{"formula": "Na₂MoCl₄F₂", "sg": "C2/m, monoclinic", "xc": "DFT-HSE06", "calculated E_gap [eV]": 1.43}
{"formula": "RhPdZnGa intermetallic", "case": "slab cut parallel to the (110) plane, about 8 Å thick, with Al for the outermost Ga", "xc": "DFT-HSE06", "calculated E_gap [eV]": 0.00}
{"formula": "vanadium tin selenide (VSnSe₄)", "sg": "C2/m, monoclinic", "xc": "HSE06+D3(BJ)", "calculated E_gap [eV]": 0.00}
{"formula": "Co₂PdNi intermetallic", "sg": "P-6m2, hexagonal", "xc": "DFT-HSE06", "calculated E_gap [eV]": 0.00}
{"formula": "MgCu₂Zn₄ intermetallic", "sg": "I4/mmm, tetragonal", "case": "(101) face, 7.7 Å film", "xc": "DFT-HSE06", "calculated E_gap [eV]": 0.00}
{"formula": "InAlAsSb", "sg": "P3m1", "case": "(11-20) surface, 8.6 Å film", "xc": "DFT-PBEsol", "calculated E_gap [eV]": 1.08}
{"formula": "hafnium titanium telluride (Hf₂TiTe₆)", "sg": "C2/m, monoclinic", "case": "2D form, 1 layer", "xc": "HSE06+D3(BJ)", "calculated E_gap [eV]": 0.00}
{"formula": "LiMgBN₂ (100)", "sg": "I-4m2, tetragonal", "case": "3.8 Å film", "xc": "rMS-RPBEl", "calculated E_gap [eV]": 2.86}
{"formula": "LiPoSeS", "sg": "F222, orthorhombic", "xc": "DFT-HSE06", "calculated E_gap [eV]": 0.00}
{"formula": "NbReS4", "sg": "P-1", "case": "sheet, 1 layer", "measured": "NbReS4 (alloy, P-6m2): optical gap 1.03 eV (1 layer, FTIR absorption onset)", "xc": "DFT (LDA)", "calculated E_gap [eV]": 0.00}
{"formula": "Au₂Al intermetallic", "sg": "Fm-3m, cubic", "case": "(110) face, 4.2 Å film", "measured": "bulk Au2Al (phase not stated): band gap 0 eV (metallic, no gap)", "xc": "r²SCAN+SOC", "calculated E_gap [eV]": 0.00}
{"formula": "ZrCo₂Al intermetallic", "sg": "Pm-3m, cubic", "xc": "HSE12s", "calculated E_gap [eV]": 0.00}
{"formula": "tungsten iron phosphide (W₂Fe₃P)", "sg": "P6₃/mmc, hexagonal", "xc": "DFT-PBEsol", "calculated E_gap [eV]": 0.00}
{"formula": "D019 WIr₃ (10-10)", "case": "19.0 Å film", "xc": "DFT-HSE06", "calculated E_gap [eV]": 0.00}
{"formula": "Hf₂TiSiC₄ (11-20)", "sg": "P3m1, trigonal", "case": "6.8 Å film", "xc": "HISS", "calculated E_gap [eV]": 1.64}
{"formula": "lithium copper zirconium telluride (LiCu₃ZrTe₄)", "sg": "P-43m, cubic", "xc": "PBEsol0", "calculated E_gap [eV]": 2.78}